Computed values

Compound, Symmetry, Case, Theory, Remark, Result, expt.
Li2TaO3(010) slab, C2/m, d_slab = 8.8 Å, LAK, -, conduction band minimum below the vacuum level 2.52 eV, -
HfMoSb, I4/mmm, "neutral Mo-on-Sb antisite, 30-atom cell", r2SCAN-L, -, DOS within ~0.4 eV of EF 0.438 states/eV per atom, -
BaMnCoP2(100) slab, I-4m2, d_slab = 5.7 Å, r2SCAN meta-GGA, doubtful, mean nearest-neighbour distance 2.413 angstrom; film thickness measured between the outermost atomic centers 4.574 angstrom; closest atom–atom distance 2.117 angstrom, -
RuCu2Al6, P-3m1, "Zn substituting for Cu, 1 out of 8", PET-OMAD-S (machine-learned potential), -, substitution energy 0.38 eV, -
Ba2Al2P2N, I4/mmm, -, r2SCAN meta-GGA, -, a-axis lattice constant 4.044 angstrom; length of lattice vector c 21.42 angstrom; mass density 3.836 g/cm³; mean nearest-neighbour distance 2.444 angstrom; avg. distance from N to its 4 NNs 2.022 angstrom, -
La2Pd5P2, P4/mmm, -, DFT (PBEsol), -, DOS within ~0.4 eV of EF 0.307 states/eV per atom, -
LiYPo2, R-3m, -, PET-MAD-S 1.6 (machine-learned potential), without LO-TO splitting, highest-frequency Γ mode without LO–TO splitting 186 cm⁻¹, -
SrS, -, "(001) film, about 15 Å thick, with Pb for the outermost Sr", DFT (PBEsol), -, mean nearest-neighbour distance 2.864 angstrom; distance between the outermost atomic planes 11.74 angstrom; distance from a substituent to the closest unsubstituted atom of the slab 2.824 angstrom, -
Ba2BiTaO6, R-3, "Li substituting for Bi, 1 out of 4", HSE06 hybrid DFT, -, computed largest energy gap near the Fermi level 2.940 eV; computed E_gap (HOMO-LUMO) 0.000 eV, "Ba2BiTaO6 (R-3): band gap 3.2 eV (film, 40 nm, optical absorption)"
ZrOTe, P4/nmm, "nanosheet, 1 layer thick", HSE06+D3, -, average electron effective mass 1.12 m_0, -
Co3PtNi2, P3m1, -, EAM (force field), without LO-TO splitting, highest-frequency Γ mode without LO–TO splitting 306 cm⁻¹, -
InGa6P5As2, R3m, "neutral vacant Ga site (site 1 of 6), 42-atom cell, μi = μi(pure element)", DFT (PBEsol), doubtful, formation energy 4.17 eV, -
ordered Cs0.5K0.5CdP(11-20) slab, P-3m1, d_slab = 6.6 Å, r2SCAN meta-GGA, -, valence band maximum below the vacuum level 3.80 eV, -
A15 Nb3Sn, Pm-3n, "Sb substituting for Sn, 1 in 8", r2SCAN meta-GGA, -, a-axis lattice constant 5.302 angstrom; avg. dopant–NN distance (12 neighbors) 2.953 angstrom; per-atom volume change ΔV/V0 -0.153 %, -
Ti12SnPb3, Imm2, -, DFT (PBEsol), -, bulk modulus B 120 GPa, -
Al25Te2P27, Cm, near configuration, BLYP, doubtful: it includes the strain energy of another functional's geometry, pair association energy (negative favors association) -0.845 eV, -
YbZn2As2, P-3m1, "neutral vacant Yb site, 30-atom cell, μi = μi(pure element)", MS1, doubtful: it includes the strain energy of another functional's geometry, formation energy 4.19 eV, -
orthorhombic Ba2SiO4, -, "Mg substituting for Ba (20-fold site), 1 out of 8", MACE-MPA-0 (machine-learned potential), -, substitution energy 1.97 eV, -
ordered In0.5Ga0.5As(11-20) slab, R-3m, d_slab = 5.8 Å, r2SCAN+SOC, -, computed bandgap energy 0.00 eV, "In0.5Ga0.5As (alloy, F-43m): band gap 0.72 eV (polycrystal, 300 K, direct, n = 5e16 to 2.5e18 cm-3, photoconductivity)"
CaScHf2N4, Imma, "neutral Hf antisite on the Sc site, 32-atom cell, μi = μi(pure element)", PET-OMat-S (machine-learned potential), -, formation energy 0.39 eV, -
V2PtNi8, C2/m, -, WC, -, DOS within ~0.4 eV of EF 1.157 states/eV per atom, -
W5MoIr5Cu, Pm, "Ta substituting for W (site 5 of 5), 1 in 10", HSE06 hybrid DFT, -, substitution energy -0.73 eV, -
orthorhombic CuGeO3, -, "B substituting for Ge, 1 out of 8", PBEsol+DMFT, not the ground state, largest local d moment surviving at long times in the paramagnet 0.780 μ_B; max. d-shell μ_inst 0.927 μ_B, -
YCo2Zn, R3m, -, DFT (PBEsol), -, longitudinal wave velocity of the polycrystalline aggregate 4.863 km/s; vt (polycrystal) 2.604 km/s; Debye temperature from elastic constants 341.1 K, -